DFT results

As measured, Ca3GeO (Imma) has an optical gap of 0.8 eV (from a Tauc plot for a direct gap, at room temperature, by diffuse reflectance, on a pressed powder). DFT-LDA predicts that cubic antiperovskite Ca3GeO (Pm-3m) (at 8 GPa) has a calculated band gap of 0.00 eV.
LAK predicts that HgAt (F-43m) (on the lattice of AgAt) has a calculated band gap of 0.00 eV.